Simulation summary

At the DFT-PBE level, a nanosheet of ordered W0.5Mo0.5O3 (Pmn21, No. 31) (2L) shows an electron affinity of 7.77 eV.
At the DFT (r2SCAN) level, the (110) facet of hafnon (HfO4Si) (7.0-Å-thick slab) shows an electron affinity of 3.31 eV.
At the rev-vdW-DF2 level, a sheet of alpha-GeSe (Pnma) (2 layers) shows an electron affinity of 3.73 eV. As measured, GeSe (Pnma) has an electron affinity of 4.27 eV (ionisation energy less the band gap).
According to PBE0@PBE, Al2AsBP2(100) (Imm2, No. 44) (9.2-Å-thick slab) has an electron affinity of 3.97 eV.
At the PBE+D3(BJ) level, a nanosheet of InSSbTe2 (R3m, No. 160) (1L) (remark: doubtful) shows an electron affinity of 5.24 eV.
According to rVV10, the (001) surface of ZnWO4 (P2/c) (10.0 Å film) has an electron affinity of 4.56 eV.
According to PBE+D3(BJ), a nanosheet of ordered Sn0.75Ge0.25S2 (P2/m, No. 10) (2L) has an electron affinity of 5.44 eV.
According to HSE06@PBE, the (10-10) surface of wurtzite AlSb (P63mc) (3.8 Å film) has an electron affinity of 3.07 eV. Experimentally, AlSb (zincblende, F-43m) has an electron affinity of 3.6 eV (300 K).